DFT results

Calculations on GaSbO4 in P21212 (gap: HSE06, wavelength: 532, thickness: 500) with r2SCAN with independent particles and HSE06's gap, where absorption reaches 1 per μm yield an absorption onset (α = 1 μm⁻¹) of 3.47 eV.
Calculations on β-GaO(OH) in Pmn21 with r2SCAN yield a volume per atom of 7.9 Å³ per atom. In the lab, GaO(OH) (Pnma) shows a volume of 8.21 Å³/atom (303 K, diffraction).
With rev-vdW-DF2, we obtain for Ba2H3Cl in P-3m1 a volume per atom of 20.1 Å³ per atom.
With r2SCAN+rVV10, we obtain for LiCdBS3 in Cc a ΔEf of -0.83 eV atom⁻¹.
With HSE06, we obtain for ferroelectric LiNbO3 in R3c a computed energy gap of 5.12 eV. When it is measured, the optical gap is 3.72 eV (single crystal, nominally pure, congruent composition (Li-deficient), optical transmission edge).
With r2SCAN, we obtain for lithium aluminum germanide (LiAlGe) in P4/nmm a crystal density of 3.23 g/cm^3, a cohesive energy of 3.29 eV atom⁻¹ and a N(EF) of 0.066 per eV per atom.
Calculations on yttrium aluminum bromide (Y3AlBr3) in Pm-3m with r2SCAN yield a volume per atom of 28.4 Å³ per atom.
Calculations on Ga2PSCl in P3m1 with HSE06 yield a computed lowest direct bandgap of 1.95 eV.
With r2SCAN+U, we obtain for nickel thorium fluoride (NiThF6) in R-3 (remark: the magnetic order is undecided) a maximum atomic magnetic moment μ_max of 1.74 μB, a magnetization of 0.26 T and a ferromagnetic stabilization energy relative to the lowest competing magnetic order of 0.0 meV per magnetic atom.
Calculations on yttrium telluride (YTe) in Pm-3m (wavelength: 532, thickness: 10) with PBEsol yield a C*ab of 3, a flat-surface absorptance averaged over the solar spectrum of 60 %, a T_vis (10 nm film) of 43 % and a hyperbolic window width ΔE of 0.00 eV.
Calculations on La2NI2Br in Ibam (temperature: 300) with r2SCAN yield a largest principal value of the r2SCAN BTE lattice thermal conductivity tensor at 300 K of 1.48 W m⁻¹ K⁻¹, a directionally averaged lattice thermal conductivity κl at 300 K for a monoisotopic composition (Peierls–Boltzmann equation, r2SCAN) of 0.79 W m⁻¹ K⁻¹, a 4ph scattering rate Γ_4ph normalised by the total rate for heat-carrying modes at 300 K (BTE with r2SCAN force constants) of 11 % and a phonon mean-free-path at a normalised accumulated thermal conductivity of 0.5 at 300 K (Peierls–Boltzmann equation, r²SCAN) of 2.1 nm.
Calculations on sodium lead sulfide (NaPb7S8) in Fm-3m with PBEsol yield a magnetization M of 0.00 Bohr magnetons per atom.
Calculations on Pb2YSbO6 in R3 with r2SCAN yield a crystal density of 8.21 g/cm^3, a decomposition energy ΔEd (compound minus competing phases) of 19 meV atom⁻¹ and a cohesive energy of 5.00 eV atom⁻¹.
Calculations on BaNbO2N in Pmma with HSE06 yield a volume per atom of 13.8 Å³ per atom.
With r2SCAN, we obtain for titanium hydride (Ti2H5) in R-3m a ΔEf of -0.37 eV atom⁻¹.
With PBEsol, we obtain for strontium gallium germanide (SrGa3Ge) in I4mm (wavelength: 800, thickness: 10) a lowest of the three principal plasma energies of 2.66 eV, a reflectivity at 800 nm of 63 %, a plasmonic quality factor −ε1/ε2 at 800 nm of 0.03, a perceptual lightness L* of 83, an a* value of 0.00 and a CIE 1976 colour parameter b* of -3.
With PBEsol with the coupling to phonons, we obtain for LuAu2In in Fm-3m an electronic heat capacity coefficient γel of 5.96 mJ/(mol K²).
Calculations on a (40-1) slab of actinium copper germanide (Ac3Cu2Ge4) in C2/m with r2SCAN yield a specific surface energy of 0.95 J/m2.
Calculations on Na2AuSb in Cmcm with r2SCAN+rVV10 yield a volume per atom of 25.1 Å³ per atom. Experimentally, it has a volume of 25.62 Å³/atom (diffraction).
With r2SCAN+rVV10, we obtain for Ca2CuZn intermetallic in P63/mmc a magnetization M of 0.00 Bohr magnetons per atom.
With G0W0@r2SCAN, we obtain for lithium scandium tantalum oxide (Li5Sc2TaO8) in C2 a minimum direct gap from r²SCAN-based G₀W₀ of 6.27 eV and a direct QP gap minus fundamental QP gap (G_0W_0 from r2SCAN) of 0.19 eV.
With r2SCAN, we obtain for calcium molybdenum nitride (CaMoN2) in P63/mmc a volume per atom of 11.2 Å³ per atom.
With r2SCAN, we obtain for cerium thorium carbide (CeThC2) in R-3m a volume per atom of 18.4 Å³ per atom.
With r2SCAN, we obtain for CdCrO4 in Cmcm a magnetization M of 0.00 Bohr magnetons per atom.